DFT results

r2SCAN run on tetragonal TiCo2Al in P4/mmm (remark: doubtful) finished: mean atomic volume = 12 Å3/atom
LDA run on trigonal PbMn2Cl6 in P-31m finished: largest on-site spin moment = 4.280 Bohr magnetons
HSE06 run on tetragonal Sr4Au3Sb in I4/mmm, +2% biaxial strain in the (001) plane, other dimensions held finished: calculated VBM–CBM gap = 0.0 eV
r2SCAN run on monoclinic La5LuSb6 in C2/m finished: mean atomic volume = 34 Å3/atom
HSE06+D3(BJ) run on Nb2CSe2 in R-3m, started as C2/m finished: calculated VBM–CBM gap = 0.0 eV
BLYP run on monoclinic Sc3GaAl2N6 in Cm finished: effective mass of electrons = 0.83 mₑ
HSE06+D3 run on monoclinic BiSeCl (bismuth selenide chloride) in P2_1/m finished: mean atomic volume = 31 Å3/atom
MACE-MPA-0 (machine-learned potential) run on tetragonal YFe2Al2 in I4/mmm finished: VRH shear modulus G = 51.37 GPa, E_VRH = 131.1 GPa, elastic modulus C11 = 157.2 GPa, elastic modulus C12 = 58.08 GPa, elastic modulus C13 = 72.59 GPa, elastic modulus C33 = 158.1 GPa
r2SCAN run on monoclinic Ag2HgSiSe2Te2 in Pm, -3.6% uniaxial strain along [001] finished: strain energy = 4.550 meV/atom, longitudinal stress in uniaxial tension (+) or compression (−) = -1.359 GPa
HSE06 run on orthorhombic Au4AgGa in Cmmm (remark: without LO-TO splitting) finished: maximum zone-center phonon frequency (no LO-TO splitting) = 152 cm^-1
DD-r2SCANH run on rhombohedral C4Cl3CoO4Pb in R3 finished: calculated VBM–CBM gap = 4.9 eV
r2SCAN run on Al3Cu4 in I4/mmm, -0.5% uniaxial strain along [001] finished: a-axis length = 3.107 Å, unit cell dimension c = 18.54 Å, calculated density = 6.220 g/cm3, average nearest-neighbor distance ⟨dNN⟩ = 2.515 Å, shortest bond length from Al to its first coordination sphere = 2.498 Å, maximum distance from Al to its first-shell neighbors = 3.107 Å; vs expt.: unstrained Al3Cu4 (ζ): density 5.6 g/cm³
GW (G0W0@r2SCAN) run on huanzalaite (magnesium wolframate), +1% biaxial strain in the (001) plane, other dimensions held finished: calculated VBM–CBM gap = 5.3 eV; vs expt.: MgWO4 (P2/c): optical gap 4.17 eV (at an unstated temperature, by ultraviolet–visible spectroscopy, on a sample made by solid-state reaction)
rVV10 run on monoclinic GeMnSe4 in C2/m finished: calculated VBM–CBM gap = 0.0 eV
r2SCAN run on orthorhombic Ti6NbAl5 in Cmmm finished: a-axis length = 4.522 Å, lattice parameter b = 13.63 Å, unit cell dimension c = 6.341 Å, calculated density = 4.375 g/cm3, average nearest-neighbor distance ⟨dNN⟩ = 2.720 Å, shortest bond length from Ti to its first coordination sphere = 2.682 Å
PBE+U run on NaNi2BiF8 in I422 finished: a-axis length = 5.442 Å, unit cell dimension c = 10.69 Å
RPA@r2SCAN run on hexagonal Hf4AlC2Se in P-6m2 finished: heat of formation = -1.0 eV per atom
r2SCAN run on SiO2 in I41/amd, -1% uniaxial strain along [100] finished: calculated VBM–CBM gap = 6.5 eV; vs expt.: unstrained SiO2 (phase not stated): band gap 9.0 eV (indirect)
PBEsol run on trigonal Rb2NaCoH6 in P-3m1 finished: heat of formation = -0.3 eV per atom
vdW-DF-cx run on rhombohedral Sr2TeBr2 in R-3m finished: bulk modulus B = 25 GPa
PBEsol run on rhombohedral Zr4Ir2Co in R-3m finished: heat of formation = -0.6 eV per atom
MACE-MPA-0 (machine-learned potential) run on monoclinic La4PbAsTe2 in P2/m finished: bulk modulus B = 49 GPa
BEEF-vdW run on monoclinic C34H28N4 in C2/m, at 6 GPa finished: mean atomic volume = 8 Å3/atom; vs expt.: C34H28N4 (C2/m) at ambient pressure: volume 10.25 Å³/atom (296 K, diffraction)
HSE06 run on rock-salt GaAs in Fm-3m finished: bulk modulus B = 84 GPa; vs expt.: GaAs (zincblende, F-43m): bulk modulus 77 GPa